Simulation summary

CoRh₅ in P2/m, spins parallel
functional: DFT (r2SCAN)
net magnetization: 0.70 μB/atom

SrCoCu4 in P-6m2
functional: DFT (PBEsol)
V/N: 15.0 Å³/atom

Ni₂PdCuMn₄ in Cmmm, at 10 GPa
functional: DFT (PBEsol)
near-Fermi-level density of states (DOS, window half-width ≈ 0.2 eV): 1.295 states/eV per atom
spin polarization around the Fermi energy: 31.77 %
maximum atom-resolved spin moment: 1.558 μ_B

ilmenite-type ZnSnO3 in R-3, -0.5% uniaxial strain along [0001]
functional: DFT (PBEsol)
V/N: 11.4 Å³/atom

antimony trioxide in P6₃mc
functional: M08-HX
calculated energy gap: 4.04 eV
expt.: Sb2O3 (Fd-3m): optical gap 4.0 eV (roughly, for indirect transitions, at an unstated temperature, by optical measurements)

Ba2AgAl in R3m
functional: hybrid DFT (HSE06)
calculated energy gap: 0.00 eV

MoTa₃O₈ in I4/mmm
functional: HISS
net magnetization: 0.42 μB/atom

CdI2-type silicon disulfide in P3̄m1, at 8 GPa
functional: HSE06+D3
calculated minimum direct band gap: 2.910 eV
harmonic average of the effective mass of holes over crystal directions: 0.464 m_0